Calculations on Al2Se3 (R-3c) with HSE06 yield a volume of 20.4 Å³ per atom. When Al2Se3 (Cc) is measured, the volume is 24.63 Å³/atom (diffraction). Calculations on 2H-WS2 (P63/mmc) with PET-OMAD-S+D3(BJ) (machine-learned potential) yield a volume of 16.5 Å³ per atom. Experimentally, it has a volume of 17.68 Å³/atom (diffraction). With LDA, we obtain for monoclinic BiInO₄ (#13) ((001) biaxial strain, ε = +3%) an energy relative to the unstrained cell of 15.79 meV/atom and a mean in-plane stress, positive in tension of 6.202 GPa. Calculations on Na2LaBiSe2S2 (P2/m) with PET-OMat-S (machine-learned potential) yield a volume of 26.8 Å³ per atom. Calculations on cubic GeMg₄O₈Si (#216) with r2SCAN yield a volume of 9.7 Å³ per atom. Calculations on tetragonal CoLi₂O₂S₂Sr₂ (#139) (+1.5% strain applied along the [001] axis) with PBEsol yield a volume of 15.5 Å³ per atom. Calculations on PtNi5 (P-6m2) with OFR2 yield a volume of 11.5 Å³ per atom. With r2SCANh, we obtain for tetragonal Br₄CoCu₂ (#121) a largest spin moment on one atom of 2.591 μB.